- Na₂SrSiS₄ (I-42m): HSE06 hybrid DFT theoretical minimum direct band gap 4.20 eV; vs expt.: Na2SrSiS4 (R3c): band gap 3.87 eV (powder, 295 K, diffuse reflectance)
- Sn₅Se₆ (100) (C2/m): r2SCAN meta-GGA (remark: perhaps lowered by a distortion) specific surface energy 0.17 J/m2
- Sr2AuSb (Fm-3m): r2SCAN meta-GGA cell volume per atom 30.7 Å³ per atom
- AlSI (P2₁/c): r2SCAN meta-GGA formation energy per atom -1.03 eV atom⁻¹
- ZrTi₂N (Cmmm): r2SCAN meta-GGA theoretical density 5.51 g/cc, decomposition energy (negative if stable) -13 meV atom⁻¹, atomisation energy per atom 6.07 eV atom⁻¹, N(E_F) 0.37 per eV per atom
- Mg2Al (P63/mmc): the RPA on the bulk modulus (on r²SCAN's orbitals) bulk modulus K calculated within the RPA 48.5 GPa
- RbInTe₂ (I4/mcm): G₀W₀@r²SCAN smallest direct energy gap from single-shot GW with r²SCAN orbitals and eigenvalues 2.76 eV, ΔE_g (direct minus fundamental, G0W0 from r²SCAN) 0.31 eV
- Dy3Ir7B2 (R-3m), (01-12) surface: r2SCAN meta-GGA specific surface energy 2.11 J/m2
- Ir₃Ge (I4/mcm): r2SCAN meta-GGA bulk modulus K 303 GPa
- Ho₄AlS₂ (Cmcm): r²SCAN+rVV10 theoretical density 7.54 g/cc, decomposition energy (negative if stable) 13 meV atom⁻¹, N(E_F) 0.58 per eV per atom
- Hf2BeSi (P21/m): the RPA on the bulk modulus (on r²SCAN's orbitals) bulk modulus K calculated within the RPA 150 GPa
- MgHfO₃ (R3c): r²SCAN0 formation energy per atom -3.50 eV atom⁻¹
- Sr2Pb3O8 (C2/m): the RPA on formation and cohesion (on r²SCAN's orbitals) RPA atomization energy per atom 4.16 eV atom⁻¹, random-phase-approximation (RPA) formation energy -1.723 eV atom⁻¹
- chalcopyrite CdGeAs2 (I-42d), (102) surface: r²SCAN+rVV10 specific surface energy 0.72 J/m2
- BaNiO₂ (Cmcm): DD-r²SCANH with spin-orbit coupling theoretical bandgap 3.11 eV
- Ni3In (P63/mmc): r2SCAN meta-GGA G 65 GPa, elastic modulus 173 GPa
- MgNi3H6 (R-3m), (02-21) surface, no spin: r2SCAN meta-GGA specific surface energy 0.25 J/m2
- Sr₂ScF₇ (P2₁/c): r²SCAN+rVV10 total magnetic moment per atom 0.00 Bohr magnetons per atom
- Fe₃AlC (R-3m): r2SCAN meta-GGA cell volume per atom 11.1 Å³ per atom
- TiVP (Pnma), (112) surface: r²SCAN+rVV10 workfunction 4.12 eV
- CoOF (Pmn2₁): r²SCAN+U theoretical density 4.97 g/cc, decomposition energy (negative if stable) 90 meV atom⁻¹
- NiWO₄ (P2/c): r²SCAN+U theoretical minimum direct band gap 3.29 eV; vs expt.: NiWO4 (P2/c): smallest direct gap 3.0 eV (nanostructure, UV-Vis-NIR absorbance)
- omeiite (OsAs₂), (010) surface: r2SCAN meta-GGA specific surface energy 1.64 J/m2
- Ba₂Cu₂O₅ (110) (Pna2₁): r²SCAN+U+rVV10 specific surface energy 0.72 J/m2
- Ba3Sn4P6 (P21/m): DD-r²SCANH with spin-orbit coupling bandgap difference (lowest direct − fundamental, DD-r2SCANH) 0.00 eV
- Bi₂FeGaO₆ (P1): HSE06 hybrid DFT theoretical minimum direct band gap 3.34 eV, theoretical density 7.87 g/cc, decomposition energy (negative if stable) 29 meV atom⁻¹
- Mg₃NF₃ (310) (Pm-3m): r2SCAN meta-GGA specific surface energy 1.25 J/m2
- GdCo2Ni2B (Cmm2): PBEsol+DMFT at 600 K with a fixed double counting, paramagnetic DMFT gap in the paramagnetic phase 0.0 eV, DMFT mass renormalization 1.57, linear specific-heat coefficient γ (DMFT, per f.u.) 25.8 mJ/(mol K²), maximum root-mean-square z component of the instantaneous local moment in DMFT 1.48 Bohr magnetons, largest persistent on-site moment along one axis in the paramagnetic DMFT solution 0.36 Bohr magnetons
- chalcopyrite CuGaSe2 (I-42d): r2SCAN meta-GGA total magnetic moment per atom 0.00 Bohr magnetons per atom
- huntite-type LaFe₃(BO₃)₄: the RPA on the spins' coupling (on r²SCAN+U's orbitals) RPA energy difference ΔE = E(AFM) − E(FM) -13 meV per magnetic atom
- Pt₆Si₅ (115) (P2₁/m): r2SCAN meta-GGA specific surface energy 1.63 J/m2
- La2Al7 (P-3m1): r2SCAN meta-GGA theoretical density 4.06 g/cc, decomposition energy (negative if stable) 33 meV atom⁻¹, atomisation energy per atom 4.06 eV atom⁻¹, N(E_F) 0.34 per eV per atom